Computed values

Compound & Space group & Case & experiment & Theory & Volume [Å³/atom] \\
\hline
NbW2CrAs2 & P4mm, tetragonal & - & - & DFT (PBE) & 16.0 \\
InGaAlAs2Sb & Pmm2, orthorhombic & (1+1) SL & - & PET-OMat-S (machine-learned potential) & 27.7 \\
CaPbCl4 & R-3m & 2 + 2 superlattice & - & DFT (PBEsol) & 26.0 \\
PbSiC2 & P63mc, hexagonal & - & - & PBE+D3(BJ) & 14.2 \\
AgCuPdSn & Pmn21, orthorhombic & - & - & DFT (PBEsol) & 15.9 \\
cubic LaAlO3 & - & - & volume = 11.11 Å³/atom (diffraction) & SevenNet-0 (machine-learned potential) & 11.1 \\
zinc blende AlP & F-43m, cubic & - & - & GFN1-xTB (tight binding) & 21.5 \\
GeSi2 & I41/amd, tetragonal & - & - & DFT (PBEsol) & 20.8 \\
TiCrN2 & P4/mmm & - & - & DFT (PBE) & 9.3 \\
ordered Sr0.5Ca0.5 & Pmmm, orthorhombic & (3+3) SL & - & PET-OMat-S (machine-learned potential) & 48.2 \\
ordered Hf0.5Ti0.5W0.5Mo0.5Si2 & Pmm2, orthorhombic & (1+1) SL & - & DFT (PBE) & 15.5 \\
ordered Cd0.5Zn0.5Se & P63mc, hexagonal & - & - & PET-OMat-S (machine-learned potential) & 26.7 \\